r²SCAN predicts that S substituting for Br (next to 1 Li) in LiSnBr3 (P-1) (1 in 18) has a calculated widest DOS gap near the Fermi level EF of 1.740 eV and a calculated HOMO-LUMO energy gap ΔEHL of 0.520 eV.
HSE06 predicts that neutral antisite aluminum on the boron sublattice in Ga2AlBAs4 (Cm) (48-atom cell) has a calculated widest DOS gap near the Fermi level EF of 1.380 eV and a calculated HOMO-LUMO energy gap ΔEHL of 1.380 eV.
HLE17 predicts that a neutral Ga interstitial in InGa3Al3Sb7 (Imm2) (28-atom cell) (remark: doubtful) has a calculated widest DOS gap near the Fermi level EF of 0.462 eV.
HSE06 gives a neutral selenium vacancy (site 2 of 2) in Cd7S4Se2Te (R3m) (42-atom cell) a calculated widest DOS gap near the Fermi level EF of 0.774 eV and a calculated HOMO-LUMO energy gap ΔEHL of 0.774 eV.
HSEsol predicts that anti-ReO3 cuprous nitride has a calculated widest DOS gap near the Fermi level EF of 0.853 eV and a calculated HOMO-LUMO energy gap ΔEHL of 0.853 eV. When it is measured, the band gap is 1.75 eV.
vdW-DF-cx gives Zn2BiVO6 (P-1) a calculated widest DOS gap near the Fermi level EF of 2.992 eV and a calculated HOMO-LUMO energy gap ΔEHL of 2.992 eV. In the lab, it shows a band gap of 2.4 eV (powder, diffuse reflectance).
PBEsol gives a neutral calcium vacancy in calcium silicofluoride (Fm-3m) (32-atom cell) a calculated widest DOS gap near the Fermi level EF of 7.490 eV and a calculated HOMO-LUMO energy gap ΔEHL of 0.000 eV.
HISS predicts that a two-dimensional (2D) nanosheet of vanadyl trifluoride has a calculated widest DOS gap near the Fermi level EF of 6.684 eV and a calculated HOMO-LUMO energy gap ΔEHL of 6.684 eV.
DD-PBE0 gives Cr substituting for Si (site 1 of 2) in SiSe2 (P21/c) (1 in 8) a calculated widest DOS gap near the Fermi level EF of 1.661 eV, a calculated HOMO-LUMO energy gap ΔEHL of 1.661 eV, a net spin magnetization integrated over the cell of 2 μB and a maximum site-projected spin moment of 2.340 μB. When undoped SiSe2 (phase not stated) is measured, the band gap is 2.4 eV.
HSE06 predicts that mercury on the cadmium site (site 5 of 6) in Cd6SSe2Te3 (Cm) (1 in 18) has a calculated widest DOS gap near the Fermi level EF of 1.046 eV and a calculated HOMO-LUMO energy gap ΔEHL of 1.046 eV.
r2SCAN+rVV10 predicts that potassium on the cesium site in ordered Cs0.5Rb0.5H (P4/mmm) (1 in 8) has a calculated widest DOS gap near the Fermi level EF of 2.726 eV and a calculated HOMO-LUMO energy gap ΔEHL of 2.726 eV.
HSE06 gives sulfur on the tellurium site in ordered KNaSe0.5Te0.5 (P4mm) (1 in 8) a calculated widest DOS gap near the Fermi level EF of 2.763 eV and a calculated HOMO-LUMO energy gap ΔEHL of 2.763 eV.
HSE06 predicts that arsenic on the selenium site (site 2 of 3) in ordered CuTe0.5Se1.5 (Cc) (1 in 18) has a calculated widest DOS gap near the Fermi level EF of 0.918 eV and a calculated HOMO-LUMO energy gap ΔEHL of 0.000 eV.
HSE06 predicts that As substituting for S in Mg5SSe4 (Immm) (1 in 7) has a calculated widest DOS gap near the Fermi level EF of 1.400 eV, a calculated HOMO-LUMO energy gap ΔEHL of 1.003 eV, a net spin magnetization integrated over the cell of 1 μB and a maximum site-projected spin moment of 0.436 μB.
LAK predicts that a neutral hydrogen interstitial in xenotime-type scandium arsenate (36-atom cell) has a calculated widest DOS gap near the Fermi level EF of 2.034 eV and a calculated HOMO-LUMO energy gap ΔEHL of 1.578 eV.
revPBE0 gives a neutral oxygen vacancy (site 3 of 8) in ScAlNb2O8 (Cm) (36-atom cell) a calculated widest DOS gap near the Fermi level EF of 3.585 eV, a calculated HOMO-LUMO energy gap ΔEHL of 2.079 eV and a net spin magnetization integrated over the cell of 2 μB.
HSE06 gives Tl2CuAsO4 (P2_1) a calculated widest DOS gap near the Fermi level EF of 3.154 eV and a calculated HOMO-LUMO energy gap ΔEHL of 3.154 eV.
PBEsol0 predicts that Rb2Mn3S4 (Ibam) (remark: not the ground state) has a calculated widest DOS gap near the Fermi level EF of 3.116 eV, a calculated HOMO-LUMO energy gap ΔEHL of 3.116 eV and a maximum site-projected spin moment of 4.477 μB.
PBE0 predicts that Ta substituting for Al in chalcopyrite AgAlSe2 (I-42d) (1 in 8) (remark: doubtful) has a calculated widest DOS gap near the Fermi level EF of 1.258 eV. Experimentally, undoped AgAlSe2 (I-42d) has a band gap of 2.55 eV.
HSE06 gives neutral antisite indium on the gallium sublattice (site 1 of 3) in ordered In0.5Ga0.375Al0.125As (Pm) (32-atom cell) a calculated widest DOS gap near the Fermi level EF of 0.857 eV and a calculated HOMO-LUMO energy gap ΔEHL of 0.857 eV.
HSE06+D3(BJ) gives tin on the arsenic site in arsenic(V) sulfide (C2/c) (1 in 8) (remark: doubtful) a calculated widest DOS gap near the Fermi level EF of 1.196 eV. In experiments on undoped As2S5 (amorphous), the optical gap is 2.2 eV (optical absorption edge).
HSE06 predicts that cobalt on the iron site in LiFeAl2O6 (C2/m) (1 in 5) (remark: not the ground state) has a calculated widest DOS gap near the Fermi level EF of 1.827 eV, a calculated HOMO-LUMO energy gap ΔEHL of 1.827 eV, a net spin magnetization integrated over the cell of 14 μB and a maximum site-projected spin moment of 2.845 μB.
LDA gives thallium carbodiimide (P-1) a calculated widest DOS gap near the Fermi level EF of 1.628 eV and a calculated HOMO-LUMO energy gap ΔEHL of 1.628 eV.
B1WC predicts that neutral antisite gallium on the aluminum sublattice (next to 3 P and 1 Sb) in ordered Ga0.6Al0.4P0.4Sb0.6 (Cm) (30-atom cell) has a calculated widest DOS gap near the Fermi level EF of 1.263 eV and a calculated HOMO-LUMO energy gap ΔEHL of 1.263 eV.
Hartree-Fock predicts that ordered Mg0.5Cd0.5S0.5Te0.5 (P3m1) has a calculated widest DOS gap near the Fermi level EF of 6.782 eV and a calculated HOMO-LUMO energy gap ΔEHL of 6.782 eV.
HSE06 predicts that Ni substituting for Si (site 3 of 3) in 6H-SiC (P63mc) (1 in 24) (remark: doubtful: a hybrid seldom loses a moment, so this one has probably kept a false state from its start) has a calculated widest DOS gap near the Fermi level EF of 0.820 eV, a net spin magnetization integrated over the cell of 0.000 μB and a maximum site-projected spin moment of 0.002 μB. In the lab, undoped SiC (6H, P63mc) shows a band gap of 3.0 eV (300 K).
r²SCAN predicts that neutral antisite tellurium on the selenium sublattice (6-fold site) in Sb6Se2Te7 (Cm) (45-atom cell) has a calculated widest DOS gap near the Fermi level EF of 0.282 eV and a calculated HOMO-LUMO energy gap ΔEHL of 0.282 eV.
HSE06 predicts that scandium on the lutetium site in NaLuRuH6 (F-43m) (1 in 4) has a calculated widest DOS gap near the Fermi level EF of 3.994 eV and a calculated HOMO-LUMO energy gap ΔEHL of 3.994 eV.
v2-sregTM gives a neutral hydrogen vacancy in K2H6SnO6 (R-3) (60-atom cell) (remark: doubtful) a calculated widest DOS gap near the Fermi level EF of 2.597 eV.
HSE06 gives a neutral oxygen interstitial in Ag2AuGaF6 (C2/m) (30-atom cell) a calculated widest DOS gap near the Fermi level EF of 1.769 eV, a calculated HOMO-LUMO energy gap ΔEHL of 1.769 eV, a net spin magnetization integrated over the cell of 2 μB and a maximum site-projected spin moment of 0.755 μB.
HSE06 predicts that Gd substituting for Mo in scheelite-type BaMoO4 (I41/a) (1 in 4) (remark: doubtful) has a calculated widest DOS gap near the Fermi level EF of 2.227 eV. In experiments on undoped BaMoO4 (scheelite, I41/a), the optical gap is 4.3 eV (powder, solid-state synthesis at 900 C, crystallite size 154 nm, UV-Vis absorption).
PBE0 predicts that anatase TiO2 (I41/amd) (under -1% of biaxial strain in the (001) plane) has a calculated widest DOS gap near the Fermi level EF of 4.511 eV and a calculated HOMO-LUMO energy gap ΔEHL of 4.511 eV. In the lab, unstrained TiO2 (anatase, I41/amd) shows a band gap of 3.2 eV (bulk).